Computed values

PBEsol+D3(BJ) run on BP, S_P in a sheet, 1 in every 16 substituted (remark: doubtful: the moment doesn't fit the electron count, so bands are partly filled on this k-mesh) finished: calculated maximum gap around the Fermi energy = 0.879 eV, calculated HOMO-LUMO gap = 0.000 eV
PBEsol run on Pb4S2SeTe [P-1], neutral V_Te, cell size N_atoms = 32 finished: calculated maximum gap around the Fermi energy = 0.234 eV, calculated HOMO-LUMO gap = 0.234 eV
HSE06@PBE run on GaInS2 [P-6m2], neutral V_S (next to 3 In), cell size N_atoms = 32 finished: calculated maximum gap around the Fermi energy = 1.131 eV, calculated HOMO-LUMO gap = 1.131 eV
HSE06@PBE run on gahnite (Al2O4Zn), neutral V_O, cell size N_atoms = 28 finished: calculated maximum gap around the Fermi energy = 3.757 eV, calculated HOMO-LUMO gap = 3.757 eV
RPBE run on GeIn2O7Si [Cm] finished: calculated maximum gap around the Fermi energy = 2.686 eV, calculated HOMO-LUMO gap = 2.686 eV
LDA run on Mo3Se4Te4W [P3m1], Sb_Te (site 2 of 4), 1 in every 12 substituted finished: calculated maximum gap around the Fermi energy = 0.379 eV, calculated HOMO-LUMO gap = 0.000 eV
PBE0 run on Ge7Si5 [Cm] finished: calculated maximum gap around the Fermi energy = 1.632 eV, calculated HOMO-LUMO gap = 1.632 eV
HSE06 run on Ge3O8Ti [C2/m], N_O (site 2 of 3), dopant: N, 12.5% (remark: doubtful) finished: calculated maximum gap around the Fermi energy = 2.893 eV
HSE06 run on S2SeZn3 [Cm], (11-20) biaxial strain ε = +1.2% (a {110} plane of the underlying cubic structure) finished: calculated maximum gap around the Fermi energy = 2.408 eV, calculated HOMO-LUMO gap = 2.408 eV
HSE06 run on HgS2Zn [P3m1], Cd_Hg, 1 in every 9 substituted finished: calculated maximum gap around the Fermi energy = 1.729 eV, calculated HOMO-LUMO gap = 1.729 eV
PBEsol run on AlN2Sc [Pna2_1], neutral V_Al, cell size N_atoms = 32 finished: calculated maximum gap around the Fermi energy = 2.410 eV, calculated HOMO-LUMO gap = 0.000 eV
HSEsol run on SiGe [P-6m2] finished: calculated maximum gap around the Fermi energy = 1.067 eV, calculated HOMO-LUMO gap = 1.067 eV [experimental value: Si0.5Ge0.5 (alloy, amorphous): optical gap 1.45 eV (film, hydrogenated a-Si,Ge:H, about 50 at.% Ge, glow discharge, Tauc plot)]
PBE run on Al6N8SnZn [Pm], neutral V_N (site 4 of 6), cell size N_atoms = 32 finished: calculated maximum gap around the Fermi energy = 1.989 eV, calculated HOMO-LUMO gap = 0.071 eV
rev-vdW-DF2 run on Ge2Si3 [C2/m] finished: calculated maximum gap around the Fermi energy = 0.370 eV, calculated HOMO-LUMO gap = 0.370 eV
PBE0+D4 run on Be2Cd2HgTe5 [Cm] finished: calculated maximum gap around the Fermi energy = 2.125 eV, calculated HOMO-LUMO gap = 2.125 eV
PBEsol0 run on AlN3Sc2 [P2_1/m], neutral O_i, cell size N_atoms = 24 finished: calculated maximum gap around the Fermi energy = 2.252 eV, calculated HOMO-LUMO gap = 2.252 eV
PBEsol run on Hf3O8Zr [P-42m], neutral V_O (10-fold site), cell size N_atoms = 24 finished: calculated maximum gap around the Fermi energy = 2.813 eV, calculated HOMO-LUMO gap = 1.181 eV
RPBE run on AlGaIn2O6 [P-6m2] finished: calculated maximum gap around the Fermi energy = 1.965 eV, calculated HOMO-LUMO gap = 1.965 eV
HSE06@PBE run on defect chalcopyrite Al2CdSe4 finished: calculated maximum gap around the Fermi energy = 2.967 eV, calculated HOMO-LUMO gap = 2.967 eV [experimental value: optical gap 2.95 eV (assuming a direct transition, at room temperature, by optical transmittance and reflectance, on a single crystal)]
PBE0 run on HfO8Si2Ti [Cmmm], neutral O_i, cell size N_atoms = 24 finished: calculated maximum gap around the Fermi energy = 4.221 eV, calculated HOMO-LUMO gap = 4.221 eV
PBE0 run on HfO4Zr [I4_1/a] finished: calculated maximum gap around the Fermi energy = 6.723 eV, calculated HOMO-LUMO gap = 6.723 eV
r²SCAN0 run on CO4Si [P2], neutral V_O (site 3 of 6), cell size N_atoms = 36 finished: calculated maximum gap around the Fermi energy = 6.141 eV, calculated HOMO-LUMO gap = 6.141 eV
HSE06@PBE run on BeCd4Te8Zn3 [Pm] finished: calculated maximum gap around the Fermi energy = 1.940 eV, calculated HOMO-LUMO gap = 1.940 eV
PBE run on CdZnTe2 [R3m], neutral Te vacancy (next to 3 Cd and 1 Zn), 28-atom cell finished: calculated maximum gap around the Fermi energy = 1.169 eV, calculated HOMO-LUMO gap = 1.169 eV
r²SCAN+rVV10 run on tolbachite (Cl2Cu) finished: calculated maximum gap around the Fermi energy = 3.641 eV, calculated HOMO-LUMO gap = 0.680 eV
PBE0@PBE run on Cl4K2Pt [P4/mmm] finished: calculated maximum gap around the Fermi energy = 3.987 eV, calculated HOMO-LUMO gap = 3.987 eV
PBE0 run on 2H-S2Sn [P-3m1], at a (0001) biaxial strain of -1.6% finished: calculated maximum gap around the Fermi energy = 2.897 eV, calculated HOMO-LUMO gap = 2.897 eV [experimental value: unstrained S2Sn (CdI2 type, P-3m1): band gap 2.22 eV (single crystal, 300 K, indirect, allowed transitions, optical absorption)]
PBEsol run on rosiaite (O6PbSb2), neutral H_i, cell size N_atoms = 27 finished: calculated maximum gap around the Fermi energy = 1.735 eV, calculated HOMO-LUMO gap = 0.000 eV [experimental value: O6PbSb2 (P-31m): optical gap 3.54 eV (taking the edge as indirect, at an unstated temperature, by diffuse reflectance, on a powder)]
HSEsol run on In3GaAl2P6 [P3m1] finished: calculated maximum gap around the Fermi energy = 1.626 eV, calculated HOMO-LUMO gap = 1.626 eV
PBE+D3(BJ) run on MoSSe [R3m], P_S, biaxially strained by -3% in the ordered crystal's own (0001) plane, 1 out of 12 finished: calculated maximum gap around the Fermi energy = 0.548 eV, calculated HOMO-LUMO gap = 0.000 eV [experimental value: MoSSe (P3m1): band gap 1.96 eV (film, 1 layer, 13 K, scanning tunnelling spectroscopy)]
PBEsol run on Ga3InN4 [P3m1], neutral V_N (site 3 of 4), cell size N_atoms = 32 (remark: doubtful) finished: calculated maximum gap around the Fermi energy = 1.192 eV [experimental value: In0.25Ga0.75N (alloy, wurtzite, P63mc): band gap 2.71 eV (film, spectroscopic ellipsometry)]
optB88-vdW run on Zn6S5Se [P3m1], neutral Zn vacancy (site 2 of 6), 36-atom cell (remark: doubtful: the moment doesn't fit the electron count, so bands are partly filled on this k-mesh) finished: calculated maximum gap around the Fermi energy = 1.762 eV, calculated HOMO-LUMO gap = 0.000 eV